HSE06 run on barium thiosilicate (Ba2SiS4) (Ama2) finished: calculated largest energy gap near the Fermi level = 4.098 eV, calculated energy of the lowest unoccupied state relative to the highest occupied state = 4.098 eV
HSE06 run on Ge5Si (P21) finished: calculated largest energy gap near the Fermi level = 0.596 eV, calculated energy of the lowest unoccupied state relative to the highest occupied state = 0.596 eV
HISS run on Ga2SiS (I-42d), Zn substituting for Ga, 1 in 20 finished: calculated largest energy gap near the Fermi level = 1.281 eV, calculated energy of the lowest unoccupied state relative to the highest occupied state = 0.608 eV, total spin moment ms of the cell = 1 Bohr magnetons, largest single-site spin moment (m_max) = 0.153 Bohr magnetons
HSE06 run on Hf3N2O3 (Cmc21), neutral native nitrogen interstitial (N_i), supercell of 32 atoms finished: calculated largest energy gap near the Fermi level = 2.166 eV, calculated energy of the lowest unoccupied state relative to the highest occupied state = 2.166 eV, total spin moment ms of the cell = 1 Bohr magnetons, largest single-site spin moment (m_max) = 0.226 Bohr magnetons
HSE06 run on Zr6CI12 (R-3), neutral hydrogen in an interstitial position (H_i), supercell of 38 atoms finished: calculated largest energy gap near the Fermi level = 0.670 eV, calculated energy of the lowest unoccupied state relative to the highest occupied state = 0.526 eV, total spin moment ms of the cell = 1 Bohr magnetons, largest single-site spin moment (m_max) = 0.105 Bohr magnetons
r2SCAN run on Cu2S4SnZn (No. 121), rhenium substitutional on tin, 1/5 substitution finished: calculated largest energy gap near the Fermi level = 0.205 eV, calculated energy of the lowest unoccupied state relative to the highest occupied state = 0.205 eV
HSE06 run on SnPtO4, neutral missing oxygen atom (v_O) (next to 1 Pt and 2 Sn) in a sheet, supercell of 36 atoms finished: calculated largest energy gap near the Fermi level = 2.904 eV, calculated energy of the lowest unoccupied state relative to the highest occupied state = 2.904 eV
HSE06 run on alpha-vanadium pentoxide (Pmmn), substitutional magnesium impurity at the vanadium site (Mg_V), 25% Mg doping (remark: doubtful: the cells may differ in a second way, such as a distortion that only some of them made, so their differences needn't come from the stated change) finished: calculated largest energy gap near the Fermi level = 2.091 eV, calculated energy of the lowest unoccupied state relative to the highest occupied state = 2.091 eV, total spin moment ms of the cell = 1 Bohr magnetons, largest single-site spin moment (m_max) = 0.356 Bohr magnetons [experimental value: undoped V2O5 (Pmmn): band gap 2.23 eV]
WC run on AgAlS2 (P3m1) finished: calculated largest energy gap near the Fermi level = 1.763 eV, calculated energy of the lowest unoccupied state relative to the highest occupied state = 1.763 eV [experimental value: AgAlS2 (I-42d): band gap 3.19 eV (single crystal, 300 K, thermoreflectance)]
r²SCAN+rVV10 run on LaCu2BiO2Se2 (P4mm) finished: calculated largest energy gap near the Fermi level = 0.519 eV, calculated energy of the lowest unoccupied state relative to the highest occupied state = 0.519 eV
GW (G0W0 from r²SCAN) run on MnBiAsO5 (P-1) finished: calculated largest energy gap near the Fermi level = 3.809 eV, calculated energy of the lowest unoccupied state relative to the highest occupied state = 3.809 eV
HSE06 run on Rb2NiF5 (P4/mmm) (remark: doubtful: the moment doesn't fit the electron count, so bands are partly filled on this k-mesh) finished: calculated largest energy gap near the Fermi level = 0.503 eV, calculated energy of the lowest unoccupied state relative to the highest occupied state = 0.000 eV, largest single-site spin moment (m_max) = 0.249 Bohr magnetons
HSE06 run on Ruddlesden-Popper strontium orthotitanate (I4/mmm) finished: calculated largest energy gap near the Fermi level = 3.498 eV, calculated energy of the lowest unoccupied state relative to the highest occupied state = 3.498 eV [experimental value: band gap 3.46 eV (K2MgF4-type layered perovskite, powder, diffuse reflectance spectroscopy)]
HSEsol run on ordered Mg0.75Zn0.25O (R3m), substitutional silver impurity at the magnesium site (Ag_Mg) (site 2 of 6), 16.7% Ag doping (remark: doubtful) finished: calculated largest energy gap near the Fermi level = 1.711 eV
r2SCAN run on lutetium pyrogermanate (Lu2Ge2O7) (C2/m), substitutional chlorine impurity at the oxygen site (Cl_O) (site 3 of 3), 1 out of 21 finished: calculated largest energy gap near the Fermi level = 1.993 eV, calculated energy of the lowest unoccupied state relative to the highest occupied state = 1.148 eV
vdW-DF2 run on ZnAl2GeN4 (I-42m) finished: calculated largest energy gap near the Fermi level = 3.032 eV, calculated energy of the lowest unoccupied state relative to the highest occupied state = 3.032 eV
LMBJ run on gallium(II) sulfide (GaS) (R-3m), substitutional lithium impurity at the sulfur site (Li_S), 1 out of 14 finished: calculated largest energy gap near the Fermi level = 1.312 eV, calculated energy of the lowest unoccupied state relative to the highest occupied state = 0.000 eV [experimental value: GaS (3-layer polytype, R-3m): band gap 2.55 eV (film, room-temperature photoluminescence)]
HSE06 run on LiScPdGe (F-43m), substitutional lutetium impurity at the scandium site (Lu_Sc), 25% Lu doping finished: calculated largest energy gap near the Fermi level = 0.730 eV, calculated energy of the lowest unoccupied state relative to the highest occupied state = 0.730 eV
HSE06 run on GeCu2O4 (C2/c) finished: calculated largest energy gap near the Fermi level = 3.207 eV, calculated energy of the lowest unoccupied state relative to the highest occupied state = 3.207 eV, largest single-site spin moment (m_max) = 0.763 Bohr magnetons [experimental value: GeCu2O4 (I41/amd): ordered moment 0.89 μB (for Cu, roughly, at 2 K, by neutron diffraction, on a powder)]
LDA run on Zn6S5Se (Pm), neutral missing sulfur atom (v_S) (site 4 of 5), supercell of 24 atoms finished: calculated largest energy gap near the Fermi level = 1.255 eV, calculated energy of the lowest unoccupied state relative to the highest occupied state = 1.255 eV
BEEF-vdW run on YSc4In3N8 (P2/m) finished: calculated largest energy gap near the Fermi level = 1.155 eV, calculated energy of the lowest unoccupied state relative to the highest occupied state = 1.155 eV
HSE06 run on NaLi2AcP2 (P-3m1), neutral H interstitial, 54-atom cell (remark: doubtful: the moment doesn't fit the electron count, so bands are partly filled on this k-mesh) finished: calculated largest energy gap near the Fermi level = 1.293 eV, calculated energy of the lowest unoccupied state relative to the highest occupied state = 0.000 eV, total spin moment ms of the cell = 0.765 Bohr magnetons, largest single-site spin moment (m_max) = 0.151 Bohr magnetons
HSE06 run on potassium trifluorostannate(II) (KSnF3) (P21/m), substitutional strontium impurity at the potassium site (Sr_K), 1 out of 6 finished: calculated largest energy gap near the Fermi level = 2.196 eV, calculated energy of the lowest unoccupied state relative to the highest occupied state = 0.000 eV
revM06 run on In2GaAlP4 (Pc), neutral missing phosphorus atom (v_P) (next to 1 Al, 2 Ga and 1 In), supercell of 32 atoms (remark: doubtful) finished: calculated largest energy gap near the Fermi level = 1.608 eV [experimental value: undoped Al0.25Ga0.25In0.5P (alloy, F-43m): band gap 2.25 eV (disordered alloy, at direct-indirect crossover composition)]